tetragonal Mn3Fe8SiS16 (P-4m2); r2SCAN; max. atomic moment 3.85 μB; spontaneous magnetization 0.53 T; spin polarization ratio at the Fermi energy (absolute value) 99 %; magnetic energy difference ΔE = E_other − E_FM (lowest-energy other order) -221 meV per magnetic atom
monoclinic NaMoF4 (C2/c); r2SCAN; max. atomic moment 0.96 μB; spontaneous magnetization 0.00 T; magnetic energy difference ΔE = E_other − E_FM (lowest-energy other order) -236 meV per magnetic atom
monoclinic CuCrF6 (P21/m); r²SCAN+U; max. atomic moment 2.21 μB; spontaneous magnetization 0.00 T
tetragonal MnIrSn (P4/nmm); r2SCAN; max. atomic moment 4.01 μB; spontaneous magnetization 0.90 T; spin polarization ratio at the Fermi energy (absolute value) 9 %; magnetic energy difference ΔE = E_other − E_FM (lowest-energy other order) 16.8 meV per magnetic atom
SrNiN (Cmcm); r²SCAN+rVV10; max. atomic moment 0.47 μB; spontaneous magnetization 0.00 T; spin polarization ratio at the Fermi energy (absolute value) 0.0 %; magnetic energy difference ΔE = E_other − E_FM (lowest-energy other order) -22 meV per magnetic atom
monoclinic Cr(AsF6)F2 (C2/c); r²SCAN+U+rVV10 (remark: the magnetic order is undecided); max. atomic moment 2.41 μB; spontaneous magnetization 0.22 T; magnetic energy difference ΔE = E_other − E_FM (lowest-energy other order) 0.0 meV per magnetic atom
monoclinic Na3AgFe2O6 (C2/m); r²SCAN+U; max. atomic moment 4.03 μB; spontaneous magnetization 0.00 T; magnetic energy difference ΔE = E_other − E_FM (lowest-energy other order) -2 meV per magnetic atom
cubic Na3CrS4 (I-43m); r2SCAN; max. atomic moment 1.18 μB; spontaneous magnetization 0.07 T; magnetic energy difference ΔE = E_other − E_FM (lowest-energy other order) 18 meV per magnetic atom
tetragonal Rb2FeAuCl6 (I4/mmm); r²SCAN+rVV10; max. atomic moment 3.82 μB; spontaneous magnetization 0.00 T; magnetic energy difference ΔE = E_other − E_FM (lowest-energy other order) -145 meV per magnetic atom
LiNiF4 (I41md); r²SCAN+U; max. atomic moment 0.98 μB; spontaneous magnetization 0.19 T; magnetic energy difference ΔE = E_other − E_FM (lowest-energy other order) 4.4 meV per magnetic atom
cubic Ti3ReFe4 (Im-3m); LDA; max. atomic moment 0.70 μB; spontaneous magnetization 0.28 T; spin polarization ratio at the Fermi energy (absolute value) 65 %; magnetic energy difference ΔE = E_other − E_FM (lowest-energy other order) 25 meV per magnetic atom
monoclinic BaLaCuGaO5 (Cc); r2SCAN; max. atomic moment 0.51 μB; spontaneous magnetization 0.00 T; magnetic energy difference ΔE = E_other − E_FM (lowest-energy other order) -87 meV per magnetic atom
orthorhombic CsBa2CrTe4 (C2221); r2SCAN; max. atomic moment 3.18 μB; spontaneous magnetization 0.00 T; magnetic energy difference ΔE = E_other − E_FM (lowest-energy other order) -3 meV per magnetic atom
triclinic CoCrVO7 (P1); r²SCAN+U; max. atomic moment 2.94 μB; spontaneous magnetization 0.00 T; magnetic energy difference ΔE = E_other − E_FM (lowest-energy other order) -8 meV per magnetic atom
KCuMnF6 (C2/c); PBEsol; max. atomic moment 2.90 μB; spontaneous magnetization 0.25 T; spin polarization ratio at the Fermi energy (absolute value) 100 %; magnetic energy difference ΔE = E_other − E_FM (lowest-energy other order) -21 meV per magnetic atom
orthorhombic Rb2Tl5Mn2F11 (Amm2); r2SCAN; max. atomic moment 4.16 μB; spontaneous magnetization 0.00 T; magnetic energy difference ΔE = E_other − E_FM (lowest-energy other order) -30 meV per magnetic atom
hexagonal CsVF3 (P63/mmc); r²SCAN+U; max. atomic moment 2.21 μB; spontaneous magnetization 0.00 T; magnetic energy difference ΔE = E_other − E_FM (lowest-energy other order) -120 meV per magnetic atom
V2O2F (I4/mmm); r²SCAN+rVV10; max. atomic moment 1.70 μB; spontaneous magnetization 0.00 T; spin polarization ratio at the Fermi energy (absolute value) 0.0 %; magnetic energy difference ΔE = E_other − E_FM (lowest-energy other order) -122.1 meV per magnetic atom
monoclinic KCrF3 (C2/m); r²SCAN+U; max. atomic moment 3.11 μB; spontaneous magnetization 0.00 T; magnetic energy difference ΔE = E_other − E_FM (lowest-energy other order) -2 meV per magnetic atom; vs lab value: ordered moment 3.34 μB (monoclinic perovskite (I112/m), for Cr, 10 K, neutron powder diffraction)
Cr3(BO3)2 (P2/m); r²SCAN+U; max. atomic moment 2.99 μB; spontaneous magnetization 0.00 T; magnetic energy difference ΔE = E_other − E_FM (lowest-energy other order) -66 meV per magnetic atom
hexagonal VMnB4 (P6/mmm); r2SCAN; max. atomic moment 2.60 μB; spontaneous magnetization 0.55 T; spin polarization ratio at the Fermi energy (absolute value) 45 %; magnetic energy difference ΔE = E_other − E_FM (lowest-energy other order) 23 meV per magnetic atom
spinel CdCr2Se4; PBE; max. atomic moment 2.86 μB; spontaneous magnetization 0.44 T; magnetic energy difference ΔE = E_other − E_FM (lowest-energy other order) 19 meV per magnetic atom; vs lab value: saturation magnetisation 0.45 T (extrapolated to 0 K)
VWC2 (P63/mmc); PBE; max. atomic moment 0.47 μB; spontaneous magnetization 0.00 T; spin polarization ratio at the Fermi energy (absolute value) 0.0 %; magnetic energy difference ΔE = E_other − E_FM (lowest-energy other order) -9 meV per magnetic atom
orthorhombic CeNiSi2 (Cmcm); r2SCAN; max. atomic moment 0.64 μB; spontaneous magnetization 0.00 T; spin polarization ratio at the Fermi energy (absolute value) 0.0 %; magnetic energy difference ΔE = E_other − E_FM (lowest-energy other order) -14 meV per magnetic atom
YFe2AsN (Cmcm); r2SCAN; max. atomic moment 2.39 μB; spontaneous magnetization 0.00 T; spin polarization ratio at the Fermi energy (absolute value) 0.0 %; magnetic energy difference ΔE = E_other − E_FM (lowest-energy other order) -127.2 meV per magnetic atom
orthorhombic Ba2CuPdO4 (Amm2); r2SCAN; max. atomic moment 0.49 μB; spontaneous magnetization 0.00 T; magnetic energy difference ΔE = E_other − E_FM (lowest-energy other order) -82 meV per magnetic atom
hexagonal UAuP (P63/mmc); PBE; max. atomic moment 2.34 μB; spontaneous magnetization 0.00 T; spin polarization ratio at the Fermi energy (absolute value) 0.0 %; magnetic energy difference ΔE = E_other − E_FM (lowest-energy other order) -20 meV per magnetic atom
rhombohedral Na2BiRuO6 (R-3); r2SCAN; max. atomic moment 1.58 μB; spontaneous magnetization 0.27 T
monoclinic Cs3Mn2F9 (Cm); r²SCAN+U+rVV10 (remark: the magnetic order is undecided); max. atomic moment 3.21 μB; spontaneous magnetization 0.36 T; magnetic energy difference ΔE = E_other − E_FM (lowest-energy other order) 0.0 meV per magnetic atom
cubic MnNiSi (F-43m); r2SCAN; max. atomic moment 3.28 μB; spontaneous magnetization 0.91 T; spin polarization ratio at the Fermi energy (absolute value) 21 %; magnetic energy difference ΔE = E_other − E_FM (lowest-energy other order) 145.3 meV per magnetic atom; vs lab value: MnNiSi (phase not stated): saturation moment per atom 0.837 μB (4.2 K, at 21.6 kOe)
MnScF6 (C2/m); r2SCAN (remark: the magnetic order is undecided); max. atomic moment 3.29 μB; spontaneous magnetization 0.31 T; magnetic energy difference ΔE = E_other − E_FM (lowest-energy other order) 0.0 meV per magnetic atom
Sr2CrRuO6 (Cmc21); r²SCAN+U; max. atomic moment 2.17 μB; spontaneous magnetization 0.00 T; magnetic energy difference ΔE = E_other − E_FM (lowest-energy other order) -268 meV per magnetic atom